Computed values

When Ge4S2SeTe (Pm) (-1% isotropic strain within the (001) plane) is calculated with rev-vdW-DF2, the volume is 23.2 Å3/atom.
We ran PET-OMat-S (machine-learned potential) on Au2InSn (P4mm) (at a pressure of 4 GPa) and found that its volume is 22.4 Å3/atom.
We ran PBE on Sr2AuMnGe2 (Pnma) and found that its volume is 23.5 Å3/atom.
When MgZr2O5 (Cmcm) (+1.5% isotropic strain within the (001) plane) is calculated with rigid-ion Morse (force field), the volume is 14.1 Å3/atom.
We ran CHGNet 0.3.0+D3(BJ) (machine-learned potential) on KLaSn2O6 (P4/mmm) (ε_[001] = +1%, uniaxial) and found that its volume is 13.7 Å3/atom.
We ran PBE on TiNbMo4 (P2/m) (at a pressure of 1.5 GPa) and found that its volume is 16.0 Å3/atom.
We ran PBE on ordered In0.5Ga0.5Sb (Cm) and found that its volume is 33.2 Å3/atom.
Measurements on ZnO (P63mc) find a volume of 11.90 Å³/atom (298 K, diffraction). When rock-salt ZnO (Fm-3m) is calculated with MACE-MPA-0 (machine-learned potential), the volume is 10.2 Å3/atom.
When Mg5Zn2O7 (C2/m) is calculated with SevenNet-0 (machine-learned potential), the volume is 9.8 Å3/atom.
We ran MACE-MPA-0 (machine-learned potential) on CdSnO3 (C2/m) and found that its volume is 14.5 Å3/atom.
When Zn5SSe3Te (Imm2) (+1.6% isotropic strain within the (001) plane) is calculated with PBE, the volume is 24.3 Å3/atom.
We ran PBE+rVV10L on CuSbF4 (Cmmm) (at a pressure of 8 GPa) and found that its volume is 13.7 Å3/atom.
We ran PBEsol on LaScS2Cl2 (R3m) (at a pressure of 6 GPa) and found that its volume is 21.3 Å3/atom.
We ran PBE+D3(BJ) on ordered MoS1.5Se0.5 (P-3m1) and found that its volume is 17.8 Å3/atom.
We ran LDA+SOC on In3SbP2 (I-4m2) (-1% isotropic strain within the (110) plane) and found that its volume is 27.2 Å3/atom.
We ran MACE-MPA-0 (machine-learned potential) on TaNbN (Cm) (ε_[100] = +1.6%, uniaxial) and found that its volume is 13.8 Å3/atom.